DFT-r2SCAN predicts that Cs2SiF6 in Fm-3m (at 10 GPa) (remark: without LO-TO splitting) has a top zone-centre optical mode of 750 cm^-1. When Cs2SiF6 (Fm-3m) at ambient pressure is measured, the highest zone-centre phonon is 723 cm⁻¹ (powder, infrared absorption in Nujol mull).

DFT-PBE predicts that NaSb in No. 216 has a calculated energy gap of 0.00 eV. Measurements on NaSb (P21/c) find a band gap of 0.82 eV.

WC predicts that anti-Ruddlesden-Popper Ca4Sb2O in I4/mmm has a calculated minimum vertical band gap of 1.115 eV.

DFT-PBEsol predicts that HfZrO4 in P-4m2 (-0.8% biaxial strain in the (110) plane) has a mean atomic volume of 10.8 Å3/atom.

PBE+D3(BJ) gives Mg4CdSe5 in No. 160 a formation energy from the elements of -1.11 eV per atom.

SevenNet-l3i5 (machine-learned potential) predicts that lithium bismuthate in No. 167 has a mean atomic volume of 12.6 Å3/atom.

MACE-MPA-0 (machine-learned potential) gives NaScO2 in No. 141 a mean atomic volume of 11.7 Å3/atom. Experimentally, NaScO2 (R-3m) has a volume of 11.77 Å³/atom (diffraction).

DFT-r2SCAN gives NaSbF6 in Fm-3m (remark: doubtful) a directional harmonic mean hole mass ⟨1/m_h*⟩⁻¹ of 5.405 mₑ.

PET-OMat-S+D3(BJ) (machine-learned potential) predicts that cesium silver indium chloride double perovskite in No. 225 (at 2 GPa) has a mean atomic volume of 27.4 Å3/atom. In the lab, Cs2AgInCl6 (Fm-3m) at ambient pressure shows a volume of 28.68 Å³/atom (213 K, diffraction).

PW91 gives Sc5InN6 in No. 10 (ε_[010] = +2%, uniaxial) a calculated minimum vertical band gap of 0.533 eV.

DFT-HSE06 predicts that Zn2SSe in No. 156 (-0.8% (0001) biaxial strain) has a calculated energy gap of 2.64 eV.

DFT (LDA) predicts that Y3InN4 in No. 166 has a mean atomic volume of 13.5 Å3/atom.

DFT-PBE gives pyrochlore cadmium pyroantimonate (remark: doubtful) a directional harmonic mean hole mass ⟨1/m_h*⟩⁻¹ of 2.974 mₑ.

MACE-MPA-0+D3(BJ) (machine-learned potential) gives In4Ga2P3Sb3 in No. 8 (remark: without LO-TO splitting) a top zone-centre optical mode of 331 cm^-1.

DFT (LDA) gives BiVAs2Br2 in No. 25 a formation energy from the elements of -0.38 eV per atom.

DFT-PBE predicts that Hg4SSeTe2 in No. 10 has a formation energy from the elements of 0.02 eV per atom.

DFT (LDA) gives CrCoAs in P4/nmm (+4.5% biaxial strain in the (001) plane) a mean atomic volume of 12.7 Å3/atom.

revTPSS predicts that Rb3NbO8 in I-42m (-1% biaxial strain in the (100) plane) (remark: doubtful) has a directional harmonic mean hole mass ⟨1/m_h*⟩⁻¹ of 4.293 mₑ.

DFT-PBEsol gives MoCu in No. 129 a volumetric mass density of 9.688 g/cm³, a mean NN distance of 2.552 Å, a lattice parameter along the a axis of 3.155 Å, a c of 5.492 Å and a ⟨d⟩ from the Mo site to its 14 NNs of 2.806 Å.

MACE-MPA-0 (machine-learned potential) predicts that hafnium orthosilicate in No. 164 has a mean atomic volume of 22.9 Å3/atom. Measurements on HfSiO4 (I41/amd) find a volume of 10.73 Å³/atom (diffraction).

HSE06@PBE predicts that Li2IrO3 in C2/m (+2% uniaxial strain along [001]) has a magnetization M of 0.17 μB/atom.

SCAN predicts that Pt3Hg in No. 221 (+0.8% (111) biaxial strain) has a near-Fermi-level density of states (DOS, window half-width ≈ 0.2 eV) of 0.958 states/eV per atom, an average Fermi velocity of 4.030 10⁵ m/s, an energy difference ΔE with respect to the unstrained lattice of 0.546 meV per atom and a mean biaxial stress (tension positive) of 0.971 GPa.

DFT-r2SCAN predicts that SrTl in No. 221 (remark: without LO-TO splitting) has a top zone-centre optical mode of 91 cm^-1.

PW91 gives tetragonal lanthanum oxyfluoride (remark: doubtful) a directional harmonic mean hole mass ⟨1/m_h*⟩⁻¹ of 2.523 mₑ.

optB88-vdW predicts that TaRe in No. 129 (remark: doubtful: it includes the strain energy of another functional's geometry) has a formation energy from the elements of -0.17 eV per atom.

DFT-PBEsol gives half-Heusler copper manganese antimonide (keeping the MnPtSb lattice) a near-Fermi-level density of states (DOS, window half-width ≈ 0.2 eV) of 0.473 states/eV per atom, an average Fermi velocity of 5.677 10⁵ m/s, a spin polarisation of the electronic states near the Fermi level of -24.23 %, a VRH shear modulus G of 28.60 GPa, a Hill-averaged Young's modulus of 74.00 GPa and a C11 of 85.19 GPa.

DFT-PBEsol gives CoCuAl in No. 156 (keeping the CoAgAl lattice) a magnetization M of 0.43 μB/atom.

PBE0 gives 2H-tungsten telluride (-4.5% (0001) biaxial strain) a calculated energy gap of 1.68 eV. When WTe2 (6-layer polytype, Pmn21) is measured, the band gap is 0.03 eV (film, doped, 2 layers, 10 K, ARPES).

DFT-PBEsol predicts that Cd4CoSe5 in No. 160 (at 2 GPa) has a near-Fermi-level density of states (DOS, window half-width ≈ 0.2 eV) of 0.387 states/eV per atom, a spin polarisation of the electronic states near the Fermi level of -44.02 % and a largest atomic spin magnetic moment of 1.910 μB.

DFT-PBE gives rock salt lithium bromide in No. 225 a volumetric mass density of 3.451 g/cm³, a mean NN distance of 2.754 Å, a lattice parameter along the a axis of 5.508 Å and a ⟨d⟩ from the Br site to its 6 NNs of 2.754 Å. Measurements on it find a density of 3.463 g/cm³ (NaCl type) and a = 5.49 Å (NaCl structure, x-ray diffraction).

DFT-r2SCAN gives GaAlNAs in Pmm2 a mean atomic volume of 16.0 Å3/atom.

DFT-PBEsol predicts that Ba2ZrSnO6 in No. 123 has an electron effective mass m* of 0.40 mₑ.